First-principles data

According to PBE, FeSi-type cobalt monosilicide (remark: without LO-TO splitting) has a highest phonon wavenumber at q = 0 (without LO–TO splitting) of 424 cm-1. Experimentally, CoSi (P213) has a highest zone-centre phonon of 423.4 cm⁻¹ (B20 cubic, single crystal, 40 K, inelastic neutron scattering).
At the PBE level, Ti2Ba3O7 in #42 (biaxially strained by -1% in the (001) plane) shows an electron effective mass m* of 0.81 m_0.
At the SevenNet-0 (machine-learned potential) level, Sn4Cu3Au4Pd in #12 (-1.2% axial strain in the [001] direction) shows a cell volume per atom of 19.1 Å³/atom.
According to rev-vdW-DF2, Sn6S in #163 (biaxially strained by -1% in the (0001) plane) has a strain component in the direction normal to (0001) of 0.791 %.
At the vdW-DF-cx level, InAl2GaN3Sb in P1 shows a mean density of states in a window of roughly ±0.4 eV centred on E_F of 0.143 states/eV per atom.
At the WC level, CuAl3 in #221 (remark: doubtful) shows a mean density of states in a window of roughly ±0.2 eV centred on E_F of 0.355 states/eV per atom and a mean Fermi velocity ⟨v_F⟩ of 12.29 10⁵ m/s.
According to PET-OMAD-S+D3(BJ) (machine-learned potential), Mo3WS8 in #25 has a bulk elastic modulus of 82 GPa.
According to PBE, Sn2CoCu5 in #25 (under 2.5 GPa pressure) has a cell volume per atom of 13.9 Å³/atom.
At the PBE level, Sn2HfBa3O9 in #164 (remark: doubtful: it includes the strain energy of another functional's geometry) shows an enthalpy of formation of -2.58 eV per atom.
At the HSE06 level, AlSc2N3 in #164 shows a computed direct band gap of 2.461 eV.
According to MACE-MPA-0 (machine-learned potential), AlInHgTe4 in #82 (+2.4% axial strain in the [110] direction) has a cell volume per atom of 35.8 Å³/atom.
According to PBE, Tl3NiTm8 in #186 (remark: 4f levels left out) has a computed k-mesh bandgap (can be wider than the actual bandgap, values under 0.1 eV given as 0) of 0.00 eV.
According to PBEsol, AlCuNiCo in #99 (remark: doubtful) has a mean Fermi velocity ⟨v_F⟩ of 2.430 10⁵ m/s.
At the LDA level, SnPSe3 in #14 (-3% axial strain in the [100] direction) shows a cell volume per atom of 23.4 Å³/atom. Measurements on unstrained SnPSe3 (P21/c) find a volume of 25.23 Å³/atom (diffraction).
At the HSE06@PBE level, Sn3HfS8 in #10 (biaxially strained by +0.5% in the (001) plane) shows a computed direct band gap of 1.563 eV.
According to MACE-MPA-0 (machine-learned potential), TaTiO4 in #166 has a cell volume per atom of 10.1 Å³/atom.
At the PBE level, SnC (tin carbide) in #160 shows a volumetric mass density of 6.609 g/cm³, an average nearest-neighbor distance ⟨d_NN⟩ of 2.200 Å, a unit-cell parameter a of 3.594 Å, a c-axis length of 44.06 Å and a Sn-site bond length averaged over the 4 nearest neighbours of 2.201 Å.
According to GLLB-SC, anatase titanium dioxide in #141 has an electron effective mass m* of 0.80 m_0. Measurements on it find an electron mass of 1 m_e (anatase, approximate).
At the PBE+D3(BJ) level, ReMoW2Te8 in #6 (under 2 GPa pressure) shows a maximum first-shell Re–neighbour separation r_max of 2.886 Å and a ΔV/V_0 of -4.067 %.
At the r2SCAN level, BeS2 in #66 shows a cell volume per atom of 20.9 Å³/atom.
According to PBE+D3(BJ), β-indium monoselenide has a unit-cell parameter a of 4.029 Å, a c-axis length of 16.77 Å, a volumetric mass density of 5.457 g/cm³, an average nearest-neighbor distance ⟨d_NN⟩ of 2.660 Å and a shortest In–X distance (X any atom) of 2.660 Å. Experimentally, InSe (P63/mmc) has a = 4, c = 16.62 Å (β, exfoliated flakes, X-ray diffraction) and a density of 5.55 g/cm³ (hexagonal).
At the r2SCAN level, half-Heusler SnAuMg (remark: without LO-TO splitting) shows a highest phonon wavenumber at q = 0 (without LO–TO splitting) of 210 cm-1.
At the MACE-MPA-0 (machine-learned potential) level, CuIO3 in #173 (remark: doubtful: it relaxed to a cell whose proportions differ from the given one's by over 8%) shows a bulk elastic modulus of 27 GPa.
At the PBEsol level, 21R-SiC in R3m shows a hole eff. mass (directional harmonic avg.) of 0.621 m_0. Experimentally, SiC (6H, P63mc) has a hole mass of 1 m_e (p-type, Hall measurements).
According to rVV10, PdTe2 (palladium ditelluride) in #61 has a volumetric mass density of 7.746 g/cm³, an average nearest-neighbor distance ⟨d_NN⟩ of 2.795 Å, a unit-cell parameter a of 6.757 Å, a length of lattice vector b of 6.780 Å and a Te-site bond length averaged over the 3 nearest neighbours of 2.800 Å. Experiment gives PdTe2 (Cd(OH)2 (C6) type, P-3m1) a density of 8.3 g/cm³ (single crystal, X-ray density).
At the PET-MAD-S 1.6 (machine-learned potential) level, Pd3Rb2Se4 in #70 (+2% axial strain in the [010] direction) shows a cell volume per atom of 27.4 Å³/atom.
At the PBEsol level, Cr3MnSe4 in P2/m (+2.4% uniaxial strain along [100]) shows a total magnetic moment per atom of 0.10 μB/atom.
According to PBE, AlScYN3 in #44 (remark: doubtful: it includes the strain energy of another functional's geometry) has an enthalpy of formation of -1.62 eV per atom.
According to PBE, GaInNAs in #160 has a cell volume per atom of 19.7 Å³/atom.
According to PET-MAD-S 1.6 (machine-learned potential), NbMo2Si6 in C2/m (remark: without LO-TO splitting) has a highest phonon wavenumber at q = 0 (without LO–TO splitting) of 404 cm-1.
According to PBE+D3(BJ), CrI2 (chromium(II) iodide) in #4 (-3% axial strain in the [100] direction) has a maximum local spin moment of 3.374 μ_B, an E_strain of 5.562 meV per atom and a uniaxial stress (tension positive) of -1.855 GPa. Experimentally, unstrained CrI2 (Cmc21) has an ordered moment of 2.95 μB (for Cr, 8 K, time-of-flight neutron powder diffraction).
At the LDA level, WMoSeSTe2 in P3m1 (+1.6% uniaxial strain along [11-20]) shows a hole eff. mass (directional harmonic avg.) of 1.041 m_0.